Simulation summary

lanthanum bismuth aluminum oxide (LaBiAl2O6) [P4/nbm] by r2SCAN meta-GGA → calculated band gap Eg 3.42 eV
O6Pb2SiTi [P4/mmm], under 7.5 GPa pressure by DFT (PBEsol) → calculated band gap Eg 1.41 eV
In2PCl [P-6m2], at 8 GPa by PBEsol0 → calculated band gap Eg 0.00 eV
hexagonal tungsten disilicide [P6_222] by HSE06 hybrid DFT → calculated band gap Eg 0.46 eV [observed: WSi2 (hexagonal, P6222): band gap 0.4 eV (film, from temperature dependence of resistivity, resistivity versus temperature)]
Br3Mg2PSn [P4/mmm], fixed Mg2SnPCl3 cell by DFT-LDA → calculated band gap Eg 0.00 eV
tellurium [P3_221] by GW (G0W0 from PBE) → calculated band gap Eg 1.21 eV [observed: Te (hexagonal, P3121): band gap 0.34 eV]
AgHgAsS3 [Cc] by HSE06@PBE → calculated band gap Eg 2.00 eV [observed: optical gap 1.9 eV (at an unstated temperature)]
rock-salt HfN [Fm-3m], -2.4% biaxial strain in the (001) plane by DFT (PBE) → calculated band gap Eg 0.00 eV [observed: unstrained HfN (Fm-3m): band gap 0 eV (a metal, no gap)]
chromium tantalum nitride (CrTaN2) [P4/mmm], spin-restricted by WC → calculated band gap Eg 0.00 eV
lead zirconate [Pm-3m], fixed PbTiO3 cell by HSEsol → calculated band gap Eg 3.35 eV
beryllium sulfate [I-4] by HSE06@PBE → calculated band gap Eg 8.91 eV
Ge4SSe2Te [Pm] by PBE0@PBE → calculated band gap Eg 1.84 eV
calcium magnesium zinc oxide (Ca2MgZn3O6) [R3], -3% isotropic strain within the (0001) plane by HSE06@PBE → calculated band gap Eg 3.42 eV
BaSrRu2O6 [Imm2], +1% biaxial strain in the (001) plane by HSE06 hybrid DFT → calculated band gap Eg 0.00 eV
α-Si3N4 [P31c], -1% biaxial strain in the (11-20) plane by HSE06@PBE → calculated band gap Eg 6.02 eV [observed: unstrained Si3N4 (P31c): optical gap 5.6 eV (powder, diffuse reflectance edge)]
copper indium aluminum selenide (Cu2InAlSe4) [I-4] by r²SCANh → calculated band gap Eg 1.37 eV
intermetallic Cu3Sn [Pmmn] by rSCAN → calculated band gap Eg 0.00 eV [observed: Cu3Sn (Cmcm): band gap 0 eV (metallic, no gap)]
β-gallium nitride by GW (G0W0 from PBE) → calculated band gap Eg 2.41 eV [observed: band gap 3.3 eV (zincblende, low temperature)]
B2NSb [R3m] by DFT (PBE) → calculated band gap Eg 0.00 eV
CaBi2O6 [P42/mnm] by DFT (PBE) → calculated band gap Eg 0.00 eV
AlGa3O6 [Cm], +0.75% biaxial strain in the (001) plane by HSE06@PBE → calculated band gap Eg 4.41 eV [observed: Al0.5Ga1.5O3 (alloy, monoclinic beta, C2/m): band gap 5.15 eV (film, XPS energy loss onset)]
zirconium hafnium titanium oxide (ZrHf2TiO8) [C222] by DFT (PBE) → calculated band gap Eg 2.95 eV
BiSbSeTe2 [C2/m], +1.6% equibiaxial strain in (100), other strain components zero by GLLB-SC → calculated band gap Eg 0.38 eV
B2 nickel monoaluminide, ε_[111] = -1%, uniaxial by DFT-LDA → calculated band gap Eg 0.00 eV [observed: unstrained NiAl (CsCl structure, Pm-3m): band gap 0 eV (metallic, no gap)]
tantalum niobium vanadium carbide (TaNb2VC2) [Cm], ε_[100] = +2.4%, uniaxial by DFT (PBE) → calculated band gap Eg 0.00 eV
intermetallic InGa [R-3m] by DFT (PBE) → calculated band gap Eg 0.00 eV
LaO6SbSc2 [R32] by DFT (PBE) → calculated band gap Eg 1.10 eV
intermetallic Au5Ag6In3 [P3m1], -2.25% equibiaxial strain in (0001), other strain components zero by DFT (PBEsol) → calculated band gap Eg 0.00 eV
boron nitride [Fmm2], ε_[001] = -1%, uniaxial by GW (G0W0 from PBEsol) → calculated band gap Eg 5.00 eV [observed: unstrained BN (hexagonal, P63/mmc): band gap 5.9 eV]
molybdenum disulfide, nanosheet by DFT (PBE) → calculated band gap Eg 1.68 eV
tin nitride [I-43d] by r2SCAN meta-GGA → calculated band gap Eg 0.46 eV [observed: Sn3N4 (γ, spinel, Fd-3m): band gap 1.6 eV (direct, approximate)]
BST50 [I4mm] by DFT (PBEsol) → calculated band gap Eg 1.82 eV [observed: Ba0.5Sr0.5TiO3 (alloy, Pm-3m): optical gap 3.2 eV (film, spin-coated at 8000 rpm on Si(100), annealed 850 C, reflectance Tauc plot)]